Computed values

With MACE-MPA-0 (machine-learned potential), we obtain for eta2-CuAl in C2/m, #12 (initial structure: P-1) an average volume per atom of 14.0 Å³/atom. Experimentally, it has a volume of 14.03 Å³/atom (diffraction).
With GGA-PBEsol, we obtain for Sn2Cu2AuNi3 in Pm, #6 (biaxially strained by -1.2% in the (001) plane) an average volume per atom of 13.8 Å³/atom.
With optB88-vdW, we obtain for Mg2Zn3O5 in Imm2 an average volume per atom of 12.2 Å³/atom.
Calculations on InCa2PO2 in I4/mmm, #139 with MACE-MPA-0 (machine-learned potential) yield an average volume per atom of 17.8 Å³/atom.
With LDA, we obtain for α-PbCsI3 (at p = 4 GPa) an average volume per atom of 40.5 Å³/atom. In experiments on PbCsI3 (Pnma) at ambient pressure, the volume is 44.39 Å³/atom (293 K, diffraction).
Calculations on Cd3SeTe2 in Cm, #8 (Cm ordering, 44% unlike pairs) with Stillinger-Weber (force field) yield an average volume per atom of 31.8 Å³/atom.
With SevenNet-l3i5 (machine-learned potential), we obtain for BaAl4Si3 in P4/mmm an average volume per atom of 21.6 Å³/atom.
Calculations on Ni2PtFe in R-3m, #166 with PET-OMat-S (machine-learned potential) yield an average volume per atom of 12.5 Å³/atom.
Calculations on AlGaAs2 in Cm, #8 (biaxially strained by +2% in the (001) plane) with GGA-PBEsol yield an average volume per atom of 23.5 Å³/atom.
With PET-OMAD-S (machine-learned potential), we obtain for GaIn2N3 in P-3m1, #164 an average volume per atom of 11.5 Å³/atom.
With GGA-PBE, we obtain for TiN an average volume per atom of 9.6 Å³/atom. In experiments on it, the volume is 9.51 Å³/atom (diffraction).
With rev-vdW-DF2, we obtain for PbTiS2Se2 in P3m1, #156 an average volume per atom of 23.2 Å³/atom.
Calculations on Co6WTa in P4/mmm, #123 (biaxially strained by -3.6% in the (001) plane) with GGA-PBEsol yield an average volume per atom of 10.9 Å³/atom.
Calculations on Ti5NbN6 in P-3m1 (+0.75% uniaxial strain along [1-100]) with r²SCAN yield an average volume per atom of 9.8 Å³/atom.
Calculations on InB4Sb5 in R3m, #160 with GGA-PBE yield an average volume per atom of 21.9 Å³/atom.
Calculations on Al7Te10 in R32, #155 with GGA-PBEsol yield an average volume per atom of 31.5 Å³/atom.